Computed values

When Ti3Au4 (100) (space group I4/mmm, #139) (thickness t = 6.7 Å) is calculated with r2SCAN (remark: doubtful), the mean nearest-neighbour (NN) spacing is 2.688 Å, the z_max − z_min of the slab's atomic positions is 5.141 Å and the shortest nearest-neighbor distance is 2.666 Å.
We ran r2SCAN on a neutral missing Ni atom in NiAg2Al3 (space group P-6m2, #187) (24-atom cell, μi = μi(pure element)) and found that its ΔEf is 1.22 eV.
In experiments on Sr3CoIrO6 (R-3c), the ordered moment is 3.6 μB (for Co, 4 K, neutron powder diffraction). We ran PBEsol on Sr3CoIrO6 (space group R-3c, #167) (remark: doubtful: the run may have ended in a false, metastable or unconverged electronic or spin state) and found that its electronic DOS in a window of about ±0.4 eV centered on the Fermi energy is 0.479 states/eV per atom, its spin polarization ratio near the Fermi energy is -53.36 % and its max. atomic spin moment ms is 2.623 Bohr magnetons.
We ran PBEsol on Al-site Ga (next to 8 Al and 4 W) in W2RuAl5 (space group P4/mmm, #123) (1 out of 20) and found that its electronic DOS in a window of about ±0.4 eV centered on the Fermi energy is 0.591 states/eV per atom.
We ran HSE06 on Na-site Pb in NaBGeO4 (space group I-4, #82) (1 out of 8) (remark: doubtful: it includes the strain energy of another functional's geometry) and found that its energy of substitution is 5.79 eV.
When the (010) surface of Cr5Fe3 (space group Cmmm) (7.9 Å film) is calculated with PBEsol (remark: doubtful), the calculated VBM–CBM gap is 0.00 eV.
We ran PET-OMAD-S (machine-learned potential) on a neutral missing Zn atom (14-fold site) in Rh2AgZn3 (space group Cmmm, #65) (24-atom cell, μi = μi(pure element)) and found that its ΔEf is 2.38 eV.
We ran r2SCAN+rVV10 on a sheet of CoSeS (space group P3m1, #156) (2L) and found that its cleavage energy is 0.66 J/m².
We ran PBEsol+DMFT on MnRhPtAl (110) (space group F-43m, #216) (thickness t = 6.4 Å) and found that its calculated VBM–CBM gap is 0.00 eV.
We ran r2SCAN+rVV10 on a neutral Al vacancy (site 1 of 3) in TiRh6Al5 (space group Cmmm) (36-atom cell, from the pure elements) (remark: doubtful: it includes the strain energy of another functional's geometry) and found that its ΔEf is 2.22 eV.
We ran r2SCAN on Si-site B in cadmium silicon phosphide (space group I-42d, #122) (dopant: B, 10%) and found that its lattice parameter along the a axis is 5.672 Å, its c-axis lattice parameter is 10.35 Å, its avg. dopant–NN distance (4 neighbors) is 2.024 Å and its per-atom volume change ΔV/V0 is -2.065 %.
We ran HSE12s on MgHf4N5 (100) (space group I4/m, #87) (thickness t = 10.6 Å) (remark: doubtful: it includes the strain energy of another functional's geometry) and found that its E_surf is 2.32 J/m².